Simulation summary

formula, symmetry, system, expt., method, remark, result
cubic CuRuZrSc, F-43m, -, -, DFT-r2SCAN, -, electron-phonon resistivity at 300 K 19.3 μΩ-cm
tetragonal NiTa3, P4/mmm, -, -, rev-vdW-DF2, without LO-TO splitting, highest Γ-point phonon frequency 195 cm⁻¹
Heusler GaNi2Ta, -, -, volume = 13.05 Å³/atom (diffraction), DFT (LDA), -, mean atomic volume 12.5 Å³ per atom
tetragonal Co2ZrHfAs2, P-4m2, -, -, PET-OMat-S (machine-learned potential), without LO-TO splitting, highest Γ-point phonon frequency 263 cm⁻¹
orthorhombic NaPSSe2, Immm, -, -, DFT-PBEsol, -, lowest ω_opt(Γ) (< 0 if imaginary) -59.63 cm⁻¹
rhombohedral ordered AlP0.6Sb0.4, R3m, under biaxial strain of -1.5% in the (10-10) plane, -, DFT-r2SCAN, -, mean atomic volume 23.4 Å³ per atom
tetragonal SnZr2Mg, I4/mmm, -, -, DFT (LDA), -, density of states N(E) averaged over approximately E_F ± 0.2 eV 0.592 states/eV per atom; Fermi velocity averaged over the Fermi surface 4.297 10⁵ m/s
trigonal PtZrHfSe6, P3m1, -, -, DFT (LDA), -, theoretical band gap 0.00 eV
trigonal Sn3TiC4, P3m1, -, -, PET-MAD-S 1.6 (machine-learned potential), -, arithmetic mean of the Voigt and Reuss shear moduli 74.59 GPa; isotropic Young's modulus in the Voigt–Reuss–Hill (VRH) scheme 191.1 GPa; C11 264.3 GPa; C12 105.3 GPa; C13 75.11 GPa; C33 270.2 GPa
tetragonal ScLuSe2, P4/mmm, -, -, HISS+SOC, -, density of states N(E) averaged over approximately E_F ± 0.2 eV 0.448 states/eV per atom; Fermi velocity averaged over the Fermi surface 8.122 10⁵ m/s
tetragonal WMoGa2O8F2, P-4m2, "uniaxially strained by +1.6% along [100], zero transverse strain", -, DFT-HSE06, without LO-TO splitting, highest Γ-point phonon frequency 1037 cm⁻¹
beta-cristobalite SiO2, I-42d, -, "SiO2 (rutile (stishovite), P42/mnm): highest zone-centre phonon = 967 cm⁻¹ (Raman scattering)", DFT-PBEsol, without LO-TO splitting, highest Γ-point phonon frequency 1110 cm⁻¹
tetragonal PtK2Br4, P4/mmm, -, -, DFT-r2SCAN, -, mean atomic volume 34.0 Å³ per atom
GdIr2Ga2, I4/mmm, "+2% uniaxial strain along [001], other dimensions held", -, PBEsol+SOC, -, magnetization M 1.41 Bohr magnetons per atom
KTaF6, Fm-3m, -, -, EV93, doubtful, average electron effective mass 7.19 m₀
V2CAs2, C2/m, -, -, HSE06+D3(BJ), -, density of states N(E) averaged over approximately E_F ± 0.4 eV 0.392 states/eV per atom